Simulation summary

| Formula | Space group | Case | Method | Remark | Bulk modulus K [GPa] | measured |
|---|---|---|---|---|---|---|
| Zn4HfSnO8 | P2/m | - | SevenNet-l3i5 (machine-learned potential) | - | 149 | - |
| ordered InP0.5As0.5 | P3m1 | - | LDA | - | 61 | - |
| rock-salt CuO | - | on the lattice of NiO | PBE | doubtful | 201 | - |
| H2CdSnO4 | Pm | - | MACE-MPA-0 (machine-learned potential) | - | 96 | - |
| GaBi | F-43m | on the lattice of GaSb | LDA | - | 72 | - |
| LaTiRu2O6 | R3 | - | MACE-MPA-0 (machine-learned potential) | - | 174 | - |
| LiZnSbS4 | I-4 | at 0.5 GPa | PBE | - | 25 | - |
| ordered GaAs0.25Sb0.75 | P-43m | - | PBE | - | 45 | - |
| C | Fd-3m | - | LDA | - | 472 | bulk modulus = 442 GPa (cubic, 298 K) |
| B1 PbS | - | - | r²SCAN | - | 58 | bulk modulus = 52.8 GPa |
| MgZnO2 | Pmn21 | - | rigid-ion Morse (force field) | - | 134 | - |
| ordered AlP0.5Sb0.5 | P-4m2 | - | PBE | - | 63 | - |
| Cd3SSe2 | I-4m2 | - | PBE | - | 48 | - |
| Co7FeNi8 | Fmmm | - | MACE-MPA-0 (machine-learned potential) | - | 219 | - |
| PbGe | F-43m | - | PBE | - | 35 | - |
| rock-salt HfN | Fm-3m | - | LDA | - | 310 | bulk modulus = 306 GPa (rock salt, from single-crystal elastic constants) |
| ordered Sn0.0625Si0.4375Ge0.5 | P-4m2 | - | PET-OMAD-S (machine-learned potential) | - | 72 | - |
| MnPtAgAl | F-43m | - | MACE-MPA-0 (machine-learned potential) | - | 149 | - |
| ordered W0.5Mo0.5Ge0.75Si1.25 | Pm | - | MACE-MPA-0 (machine-learned potential) | - | 226 | - |
| GaAl2P3 | P3m1 | - | GFN1-xTB (tight binding) | - | 67 | - |
| rock-salt MgO | - | - | LDA | - | 175 | bulk modulus = 159.9 GPa (isothermal, acoustic) |
| ordered KCl0.75Br0.25 | R-3m | - | r²SCAN | - | 18 | - |
| Sn3Si5 | P-43m | - | PBEsol | - | 68 | - |
| zinc-blende AlN | - | - | optB86b-vdW | - | 199 | AlN (wurtzite, P63mc): bulk modulus = 202 GPa |
| face-centered cubic Ir | - | - | MACE-MPA-0 (machine-learned potential) | - | 447 | bulk modulus = 363 GPa |
| GeSi3C3Sn | P3m1 | - | PET-OMat-S (machine-learned potential) | - | 129 | - |
| Ge5Si9 | R3m | - | Tersoff (force field) | - | 89 | - |
| perovskite BaZrS3 | - | - | PBEsol | - | 55 | - |
| ZrTi2N2O | I4mm | - | MACE-MPA-0 (machine-learned potential) | - | 251 | - |
| CuNiSe2 | P3m1 | - | PET-OMat-S (machine-learned potential) | - | 73 | - |
| δ-NbN | - | - | WC | - | 326 | bulk modulus = 348 GPa |
| InCuGa2O4 | P-6m2 | - | r²SCAN | - | 163 | - |